Calculated properties

[DFT-PBEsol] clausthalite (PbSe), (001) face, thickness t = 9.1 Å: nearest-neighbor distance averaged over all atoms = 2.962 Å, slab thickness between the outermost nuclei = 5.990 Å, shortest interatomic distance = 2.929 Å
[DFT-PBE] MnP-type IrSi, (001) face, thickness t = 12.5 Å: theoretical bandgap energy = 0.0 eV
[DFT-r2SCAN] Ga3Al2P3As2 in Cm: theoretical widest band gap in the vicinity of the Fermi level = 1.776 eV, theoretical ε(lowest unoccupied) − ε(highest occupied) = 1.776 eV
[PBE+D3(BJ)] ordered Bi2S1.5Te1.5 in C2/m, two-dimensional (2D) nanosheet, 2-layer: cleavage energy = 0.4 J/m2
[DFT (LDA)] MgScGaO4 in R3m: effective mass of electrons = 0.42 m_e
[DFT-r2SCAN] Pt3PdGeSi3 in Pm, neutral Pt vacancy (VPt) (next to 1 Ge, 2 Pd, 2 Pt and 5 Si), 32 atoms per supercell: avg. 1NN radial relaxation around the defect (+ outward, − inward) = -0.091 Å, largest host-atom relaxation distance = 0.208 Å
[r2SCAN+SOC] NiZnAl4 in I422, Ga dopant on a Zn site (GaZn), 1 out of 4 (remark: doubtful: it includes the strain energy of another functional's geometry): substitution energy = 0.2 eV
[DFT-PBE] CdO, (001) slab, roughly 7 Å in thickness, outermost Cd sites occupied by Cu: DOS within ~0.2 eV of E_F = 0.817 states/eV per atom, near-E_F spin polarization = -19.16 %, largest local magnetic moment (spin contribution) = 0.329 μB
[MACE-MPA-0 (machine-learned potential)] Rb2KCrF6 in Fm-3m, (110) surface, 12.7 Å film: γ_surf = 0.4 J/m2
[DFT-r2SCAN] CaPbMg4S6O24 in P-3: directionally averaged hole effective mass (harmonic mean) = 5.494 m_e, excess enthalpy over a mechanical mixture of P63/m CaMg2S3O12 and P63/m PbMg2S3O12 = -3.107 meV atom⁻¹
[r2SCAN+D3(BJ)] ordered MoS1.75Se0.25 in Cm, Cr dopant on a Mo site (CrMo) (site 1 of 4), Cr doping level: 12.5% (remark: doubtful): cell length a = 25.39 Å, cell parameter along the b axis = 3.171 Å, unit-cell parameter c = 5.490 Å, mean dopant-site bond length (CN = 6) = 2.326 Å, volumetric strain based on volume per atom = -1.118 %
[DFT-r2SCAN] CsCl-type AgLi in Pm-3m: mean atomic volume = 15 Å³/atom; vs expt.: volume = 15.90 Å³/atom (diffraction)
[DFT-r2SCAN] TiTa3C3 in R3m, Zr dopant on a Ta site (ZrTa) (site 1 of 3), 1 out of 12: DOS within ~0.4 eV of E_F = 0.365 states/eV per atom
[DFT-HSE06] CdCl2 in Pnnm, (001) surface, 3.9 Å film: VBM depth below vacuum = 8.8 eV
[DFT-r2SCAN] cubic SrSnO3, neutral Li interstitial (Li_i), 40-atom simulation cell, with respect to the elemental phases (remark: doubtful: it includes the strain energy of another functional's geometry): energy of formation = 0.7 eV
[DFT-PBE] ordered Sn0.5Ge0.5O2 in Cmmm, (010) face, thickness t = 10.0 Å: γ_surf = 1.0 J/m2
[PBE+D3(BJ)] Ga2TeSe in R3m, sheet, 3 layers (remark: doubtful): E_vac − E_CBM = 3.9 eV
[DFT-PBE] Ta6GaGe in Pm-3: mass density = 14.62 g/cm3, nearest-neighbor distance averaged over all atoms = 2.668 Å, mean separation ⟨d⟩ between germanium and its 12 closest neighbors = 2.899 Å, mean separation ⟨d⟩ between gallium and its 12 closest neighbors = 2.900 Å
[WC] BaCa2As2 in Cmc2_1: directionally averaged hole effective mass (harmonic mean) = 0.362 m_e
[DFT (LDA)] Pt5Rh3 in I4/mmm (remark: doubtful: the average over energy may be far from the value at the Fermi level itself, and can even change the other way): DOS within ~0.4 eV of E_F = 1.552 states/eV per atom
[DFT-PBEsol] ordered Ga0.2Al0.8N in R3m, Ge dopant on a Ga site (GeGa), 1 out of 4: theoretical widest band gap in the vicinity of the Fermi level = 3.140 eV, theoretical ε(lowest unoccupied) − ε(highest occupied) = 0.000 eV
[rev-vdW-DF2] SnGePI in Pmn2_1, two-dimensional (2D) nanosheet, layer number N = 1: formation energy per atom = -0.3 eV per atom
[DFT-PBEsol] L10 NiFe, (110) face, thickness t = 8.9 Å: DOS within ~0.2 eV of E_F = 0.887 states/eV per atom, near-E_F spin polarization = -65.66 %, largest local magnetic moment (spin contribution) = 2.967 μB
[DFT-r2SCAN] Mg2Cd2STe3 in Pmm2, neutral Te vacancy (VTe) (site 2 of 2), 32 atoms per supercell: avg. 1NN radial relaxation around the defect (+ outward, − inward) = -0.214 Å, largest host-atom relaxation distance = 0.872 Å